ThAsH in P4/nmm by r2SCAN with spin-orbit coupling -> r2SCAN+SOC band gap 0.00 eV
CsGaH₄ in F4̄3m by r2SCAN, static, by perturbation theory -> static powder d_eff 0.33 pm/V, largest static nonlinear optical coefficient d for parallel polarisations 0.44 pm/V
ordered Rb₀.₅K₀.₅CuH₂ in P2/c by Boltzmann transport at a constant relaxation time (r2SCAN's bands fitted to HSE06's, with spin-orbit coupling) -> (S²σ)_max for electron doping (CRTA, τ = 10 fs, T = 600 K) 16.6 μW/(cm K²), best-axis power factor S²σ at optimal electron doping at 600 K for a relaxation time of 10 fs 26.6 μW/(cm K²), maximum p-type power factor at 600 K (τ = 10 fs) 38.0 μW/(cm K²), maximum p-type power factor along the best axis at 600 K (τ = 10 fs) 106.7 μW/(cm K²), conductivity mass for n-type doping of 10²¹ cm⁻³ at 600 K 0.56 m_0, S (n-type, 10²¹ cm⁻³, 600 K, constant τ) -38 uV/K
BaZnO2 in P3121 by r²SCAN -> calculated density 5.80 g/cm^3, ΔE vs. competing phases -11 meV/atom, atomisation energy per atom 4.56 eV per atom
Sb₂S₃ in Pnma by r2SCAN+rVV10 -> volume per atom 24.7 Å3/atom
Th₃HgC in Pm3̄m by r²SCAN -> heat of formation -0.29 eV per atom
SrGaSi in P-6m2 by r2SCAN+rVV10, from the optical spectrum -> plasma frequency of the conduction electrons 4.14 eV
RbCuZnI₆ in P2 by r2SCAN+rVV10 -> computed band-gap energy 0.82 eV
KMoO₂N in P4mm by r²SCAN -> calculated density 4.09 g/cm^3, atomisation energy per atom 5.01 eV per atom
antifluorite Be₂B by linear response in PBEsol -> electron-phonon coupling strength 0.54
Mo₂ReTc in P4₂/mmc by r²SCAN -> magnetic moment per atom 0.00 μB/atom
ordered MnSe₀.₇₅S₀.₂₅ in Pm3̄m by r2SCAN+rVV10, averaged at 300 K -> average effective mass of holes 0.56 m_0
CsPb₃ in P6₃/mmc by PBEsol -> calculated density 7.99 g/cm^3, DOS at EF 0.37 per eV per atom
LiLuTe₂ in P3̄m1 by r2SCAN+rVV10 -> magnetic moment per atom 0.00 μB/atom
LiInSb in F4̄3m by r2SCAN, from the optical spectrum -> plasma frequency of the conduction electrons 3.83 eV
Tm₄IrHg₃ in Im3̄m by r²SCAN -> calculated density 13.52 g/cm^3, ΔE vs. competing phases 57 meV/atom, DOS at EF 0.53 per eV per atom
K₂CoCuH₆ in Fm3̄m by r²SCAN -> volume per atom 10.1 Å3/atom
CsRh₂As₂ in I4/mmm by r2SCAN+rVV10 -> magnetic moment per atom 0.00 μB/atom
LuGe in Cmcm by r²SCAN -> ħω_p (minimum over directions) 2.33 eV, highest Drude plasma frequency along any direction 6.23 eV, vF (rms) 6.23 10⁵ m/s, resistivity–MFP product 17.1 10⁻¹⁶ Ω m², ρλ along the best axis 7.9 10⁻¹⁶ Ω m², resistivity–mean free path product along the least favorable axis 59.6 10⁻¹⁶ Ω m²
NaSn₂Sb₂ in R3̄m by r2SCAN+rVV10 -> volume per atom 30.2 Å3/atom
PbBrF in P4/nmm by HSE06 -> computed minimum direct energy gap 3.56 eV
SbTeI in R3m by r2SCAN+D4 -> heat of formation -0.26 eV per atom [lab value: SbTeI (C2/m): formation enthalpy = -55.9 kJ/mol, or -0.193 eV per atom (at 298 K, by electromotive force measurements)]
KNb(BO₃)₂ in R3̄ by optB86b-vdW -> computed minimum direct energy gap 2.78 eV
HI in C2/c by r2SCAN+rVV10 -> computed minimum direct energy gap 3.52 eV